Simulation summary

At the DFT-HSE06 level, OsAl$_{2}$ (I4/mmm) shows a maximum phonon frequency ω$_{max}$ at Γ (HSE06, no NAC) of 478 cm-1, a maximum IR mode intensity calculated with HSE06 of 1787 km/mol per formula unit, a HSE06 total integrated infrared absorption intensity per unit volume of 59.05 km/mol per Å³, a relative contribution of the most intense peak to the total infrared intensity at the HSE06 level of 74 % and a strongest IR-active phonon frequency from the HSE06 hybrid functional of 256 cm-1. At the DFT-HSE06 level, Mg3NiO4 (R-3m) shows a maximum phonon frequency ω$_{max}$ at Γ (HSE06, no NAC) of 680 cm-1, a maximum IR mode intensity calculated with HSE06 of 3042 km/mol per formula unit, a HSE06 total integrated infrared absorption intensity per unit volume of 64.31 km/mol per Å³, a relative contribution of the most intense peak to the total infrared intensity at the HSE06 level of 64 % and a strongest IR-active phonon frequency from the HSE06 hybrid functional of 396 cm-1. According to DFT-HSE06, MgTiF$_{6}$ (R-3) (remark: relaxed again into space group Fm-3m, with a volume 8% larger than its try's) has a maximum phonon frequency ω$_{max}$ at Γ (HSE06, no NAC) of 685 cm-1, an absolute Raman efficiency of the dominant line above 50 cm⁻¹ at the HSE06 level of 25.6 10⁻⁹ per cm and steradian, a total Raman scattering efficiency above 50 cm⁻¹ (HSE06, LO modes excluded) of 59.4 10⁻⁹ per cm and steradian and an integrated intensity of the strongest Raman mode normalized to the total spectral area, calculated with HSE06 of 43 %. At the DFT-HSE06 level, Sr$_{3}$SnS$_{4}$ (R3m) shows a maximum phonon frequency ω$_{max}$ at Γ (HSE06, no NAC) of 220 cm-1, a maximum IR mode intensity calculated with HSE06 of 1611 km/mol per formula unit, a HSE06 total integrated infrared absorption intensity per unit volume of 15.47 km/mol per Å³, a relative contribution of the most intense peak to the total infrared intensity at the HSE06 level of 48 % and a strongest IR-active phonon frequency from the HSE06 hybrid functional of 187 cm-1. At the DFT-HSE06 level, CaMnPH (P4/nmm) shows a maximum phonon frequency ω$_{max}$ at Γ (HSE06, no NAC) of 965 cm-1, an absolute Raman efficiency of the dominant line above 50 cm⁻¹ at the HSE06 level of 302.2 10⁻⁹ per cm and steradian, a total Raman scattering efficiency above 50 cm⁻¹ (HSE06, LO modes excluded) of 782.8 10⁻⁹ per cm and steradian and an integrated intensity of the strongest Raman mode normalized to the total spectral area, calculated with HSE06 of 39 %. According to DFT-HSE06, marcasite LiO$_{2}$ (Pnnm) has a maximum phonon frequency ω$_{max}$ at Γ (HSE06, no NAC) of 1315 cm-1, a maximum IR mode intensity calculated with HSE06 of 236 km/mol per formula unit, a HSE06 total integrated infrared absorption intensity per unit volume of 24.10 km/mol per Å³ and a relative contribution of the most intense peak to the total infrared intensity at the HSE06 level of 35 %. At the DFT-HSE06 level, CuF2 (P42/mnm) shows a maximum phonon frequency ω$_{max}$ at Γ (HSE06, no NAC) of 499 cm-1, a maximum IR mode intensity calculated with HSE06 of 283 km/mol per formula unit, a HSE06 total integrated infrared absorption intensity per unit volume of 15.02 km/mol per Å³, a relative contribution of the most intense peak to the total infrared intensity at the HSE06 level of 49 % and a strongest IR-active phonon frequency from the HSE06 hybrid functional of 416 cm-1. According to DFT-HSE06, LiCuO$_{2}$ (P2$_{1}$/c) has a maximum phonon frequency ω$_{max}$ at Γ (HSE06, no NAC) of 679 cm-1, an absolute Raman efficiency of the dominant line above 50 cm⁻¹ at the HSE06 level of 1384.4 10⁻⁹ per cm and steradian, a total Raman scattering efficiency above 50 cm⁻¹ (HSE06, LO modes excluded) of 6967.6 10⁻⁹ per cm and steradian and an integrated intensity of the strongest Raman mode normalized to the total spectral area, calculated with HSE06 of 20 %. At the DFT-HSE06 level, β-Ge3N4 (P63/m) shows a maximum phonon frequency ω$_{max}$ at Γ (HSE06, no NAC) of 932 cm-1, a maximum IR mode intensity calculated with HSE06 of 3913 km/mol per formula unit, a HSE06 total integrated infrared absorption intensity per unit volume of 84.24 km/mol per Å³, a relative contribution of the most intense peak to the total infrared intensity at the HSE06 level of 54 % and a strongest IR-active phonon frequency from the HSE06 hybrid functional of 772 cm-1. As measured, Ge3N4 (Fd-3m) has a highest zone-centre phonon of 854 cm⁻¹ (polycrystal, Raman). According to HSE06+D3, CSe2 (Cmce) has a maximum phonon frequency ω$_{max}$ at Γ (HSE06, no NAC) of 1325 cm-1, an absolute Raman efficiency of the dominant line above 50 cm⁻¹ at the HSE06 level of 9107.9 10⁻⁹ per cm and steradian, an integrated intensity of the strongest Raman mode normalized to the total spectral area, calculated with HSE06 of 65 %, a total Raman scattering efficiency above 50 cm⁻¹ (HSE06, LO modes excluded) of 13961.6 10⁻⁹ per cm and steradian and a frequency of the highest-intensity Raman-active mode at the HSE06 level of 53 cm-1. According to DFT-HSE06, orthorhombic K2AgAlAs2 (#64) has a maximum phonon frequency ω$_{max}$ at Γ (HSE06, no NAC) of 343 cm-1, a maximum IR mode intensity calculated with HSE06 of 500 km/mol per formula unit, a HSE06 total integrated infrared absorption intensity per unit volume of 8.74 km/mol per Å³, a relative contribution of the most intense peak to the total infrared intensity at the HSE06 level of 37 % and a strongest IR-active phonon frequency from the HSE06 hybrid functional of 255 cm-1. According to DFT-HSE06, SrO2 (Pa-3) has a maximum phonon frequency ω$_{max}$ at Γ (HSE06, no NAC) of 940 cm-1, a maximum IR mode intensity calculated with HSE06 of 393 km/mol per formula unit, a HSE06 total integrated infrared absorption intensity per unit volume of 15.63 km/mol per Å³, a relative contribution of the most intense peak to the total infrared intensity at the HSE06 level of 53 % and a strongest IR-active phonon frequency from the HSE06 hybrid functional of 244 cm-1. Experimentally, SrO2 (I4/mmm) has a highest zone-centre phonon of 865 cm⁻¹ (powder, Raman).